Simulation summary

At the PBE+D3(BJ) level, a 2D slab of ordered In₀.₅Ga₀.₅Se (No. 8) (thickness 1 layer) shows a calculated E_g^dir of 1.924 eV. According to DFT (r2SCAN), a neutral Cu interstitial in NbVO5 (Cc) (28-atom cell, from the pure elements) has a defect formation enthalpy ΔH_f of 0.47 eV. According to HSE06@PBE, the (110) facet of GaAs (22.0 Å slab) has an electron affinity of 3.78 eV. When the (110) surface of GaAs (F-43m) is measured, the electron affinity is 4.07 eV (single crystal, (110) face, photoelectric threshold minus gap). At the r2SCAN+D3(BJ) level, ordered Ge₁.₅Sn₀.₅SiN₄ (No. 6) shows a Γ-point frequency of the computational cell's topmost phonon branch of 1021 cm⁻¹. At the DFT (PBEsol) level, the (001) facet of ordered Hf₀.₂Ti₀.₈N (No. 87) (4.3 Å slab) shows a work function φ of 2.39 eV. According to MS2, the (010) facet of RbBSe₃ (No. 14) (18.4 Å slab) has a calculated E_g^dir of 2.237 eV. At the DFT (PBEsol) level, a slab model of the (010) surface of ZrO₂ (roughly 8 angstroms thick) shows an electron affinity of 1.59 eV. At the DFT (PBEsol) level, the (010) surface of VMoH (Cm) (4.7 Å film) shows a work function φ of 4.01 eV. According to DFT (PBEsol), WZ InAs has a volume of 28.1 Å³ per atom. Experimentally, InAs (F-43m) has a volume of 27.79 Å³/atom (diffraction). At the DFT (PBEsol) level, the (010) surface of Au2O3 (Fdd2) (6.4 Å film) shows an electron affinity of 6.42 eV. At the DFT (PBE) level, N_{C} (site 2 of 2) in 4H-SiC (No. 186) (1/16 substitution) shows a calculated largest spacing between adjacent energy levels near the Fermi level of 1.447 eV and a calculated ε(lowest unoccupied) − ε(highest occupied) of 0.000 eV. In experiments on undoped SiC (4H, P63mc), the band gap is 3.2 eV (298 K). According to r2SCANh, zinc-blende Si₀.₅Ge₀.₅ (No. 216) has a calculated E_g^dir of 2.256 eV. According to PBE+D3(BJ), a neutral Se interstitial in Mo4S6SeTe (P3m1) (36-atom cell, from the pure elements) has a defect formation enthalpy ΔH_f of 1.51 eV. At the MACE-MPA-0 (machine-learned potential) level, a neutral Ta-on-Fe antisite in TaFeSb (I-4m2) (under -0.5% of biaxial strain in the (001) plane (on the ordered crystal's own axes), 24-atom cell, from the pure elements) shows a defect formation enthalpy ΔH_f of 3.49 eV. According to PBE0, Ni₂SbPS₆ (No. 157) has a calculated ε(lowest unoccupied) − ε(highest occupied) of 0.000 eV and a maximum local spin moment of 1.174 Bohr magnetons. According to r2SCAN+D3(BJ), a neutral B interstitial in Ga3B2As5 (Cm) (30-atom cell) (remark: doubtful: the moment doesn't fit the electron count, so bands are partly filled on this k-mesh) has a calculated ε(lowest unoccupied) − ε(highest occupied) of 0.000 eV. At the DFT (r2SCAN) level, the (11-20) facet of NbP (No. 187) (9.9 Å slab) shows a work function φ of 4.02 eV. At the DFT (LDA) level, neutral Mo_{Te} (site 1 of 2) in a sheet of MoTe₂ (36-site supercell) (remark: doubtful) shows a work function φ of 4.57 eV. At the DFT (PBE) level, Ge substituting for P in InGaP2 (R-3m) (1 in 14) shows an energy of substitution of -0.11 eV. According to PBE+D4, the (11-20) surface of LiInAsCl (R3m) (4.2 Å film) has an electron affinity of 3.18 eV. At the DFT (PBEsol) level, Hf2GeSi3 (C2) shows a shortest interatomic contact of 2.616 Å. At the PBE+D3(BJ) level, BiSbTeSe₂ (No. 160) shows a compression modulus of 40 GPa. Experimentally, BiSbTeSe2 (alloy, R-3m) has a bulk modulus of 46.5 GPa (high-pressure X-ray diffraction). According to SevenNet-l3i5 (machine-learned potential), Zr4TaC5 (I4/mmm) has a volume of 12.8 Å³ per atom. According to revPBE+D3, neutral Al_{As} (site 1 of 3) in Al₃PAs₂ (No. 21) (24-site supercell) (remark: doubtful) has a total magnetization of the cell of 0.445 Bohr magnetons and a maximum local spin moment of 0.146 Bohr magnetons.